Computed values

tetragonal LuS2 [P4/nmm] by GGA-PBEsol -> volume 18.1 Å³ per atom
rhombohedral SbRuO3 [R3c] by SevenNet-l3i5 (machine-learned potential) (remark: without LO-TO splitting) -> highest zone-center phonon frequency 627 cm⁻¹
rhombohedral Y2ScInN4 [R-3m] by GGA-PBE -> lattice constant a 3.389 Å, lattice constant c 32.54 Å, density 6.060 g/cm³, mean distance to the nearest neighbour 2.364 Å
K4ZnBi2 [C2221] by r²SCAN -> lattice constant a 6.275 Å, lattice constant b 10.55 Å, lattice constant c 17.33 Å, density 3.701 g/cm³, mean distance to the nearest neighbour 3.168 Å [lab value: a = 6.176, b = 10.596, c = 17.466 Å (293 K, diffraction, on the paper's own axes)]
tetragonal TiNb2MoCo8 [P-4m2], +2% (100) biaxial strain, out-of-plane dimension fixed by r²SCAN (remark: doubtful) -> net magnetic moment 1.12 μB per atom
tetragonal Li2ZnSnS4 [I-4] by optB88-vdW -> mean electron effective mass 0.36 electron masses
tetragonal CsAlH4 [I-4m2], using the RbAlH4 cell parameters by HSE06@PBE -> computed smallest direct gap 5.326 eV
monoclinic Ag10Cu2Sn3Sb [Pm], +1.6% uniaxial deformation along [010] by MACE-MPA-0 (machine-learned potential) -> volume 18.8 Å³ per atom